CuTe (space group F-43m) / SevenNet-l3i5 (machine-learned potential) / E_form: -0.03 eV per atom; vs experimental value: CuTe (Pmmn): formation enthalpy = -23.5 kJ/mol (give or take 0.016, at 298 K, from the electromotive force of cells)
MoSeS (space group P-3m1) / GFN1-xTB (tight binding) (remark: doubtful: it relaxed to a cell whose proportions differ from the given one's by over 8%) / volume: 19.0 Å3/atom
CaSO₄ (space group F4̄3m), external pressure of 2 GPa / SCAN (remark: doubtful: the differences between the cells may be largely numerical noise or rounding) / electron effective mass: 0.72 mₑ
Mg2Sn3O5 (space group R3m), on the lattice of Mg2Zn3O5 / GGA-PBEsol / average DOS within approximately ±0.2 eV of the Fermi level: 0.306 states/eV per atom
In2Al3P2As3 (space group R3m) / MACE-MPA-0+D3(BJ) (machine-learned potential) / C44: 25.06 GPa / polycrystalline Poisson's ratio ν (Hill average): 0.328 / Vickers hardness (empirical model): 4.539 GPa
2H-AgCoO2 (space group P63/mmc), +2.25% biaxial strain in the (0001) plane, other dimensions held / SevenNet-0 (machine-learned potential) (remark: without LO-TO splitting) / maximum zone-center phonon frequency (no LO-TO splitting): 448 cm-1
B1 CdTe / GGA-PBE / average DOS within approximately ±0.2 eV of the Fermi level: 0.440 states/eV per atom / Fermi velocity averaged over the Fermi surface: 5.461 10⁵ m/s
PtGe₄ (space group Ccce) / GGA-PBEsol / E_form: -0.19 eV per atom
Al2B2N3As (space group Amm2) / PET-OMAD-S (machine-learned potential) / E_form: -0.37 eV per atom
orthorhombic SrSnO₃ (space group Pnma), uniaxially strained by +2% along [010], zero transverse strain / GGA-PBE / electron effective mass: 0.41 mₑ
SbB₃N₄ (space group Pmm2) / vdW-DF / average DOS within approximately ±0.2 eV of the Fermi level: 0.211 states/eV per atom
Ti₂NbC₂N (space group I4mm) / PET-OMat-S (machine-learned potential) / bulk modulus K: 266 GPa